| Formula | Symmetry | Case | measured | Method | Calculated direct band gap [eV] |
|---|---|---|---|---|---|
| MgTeMoO6 | P2_12_12, No. 18 | (001) biaxial strain, ε∥ = +3%, ε⊥ = 0 | - | HSE06 hybrid DFT | 4.364 |
| hexagonal zinc telluride | P6_3mc, No. 186 | under biaxial strain of +1.5% in the (11-20) plane | ZnTe (P63mc): band gap = 2.3 eV (nanostructure, micro-photoluminescence of single nanowires at room temperature) | r2SCAN meta-GGA | 1.621 |
| hafnium triselenide (HfSe3) | Cmcm, No. 63 | under biaxial strain of +0.5% in the (010) plane | - | HSE03 | 1.062 |
| ordered Hg0.25Zn0.75Se | I-42m, No. 121 | - | - | r2SCAN meta-GGA | 1.128 |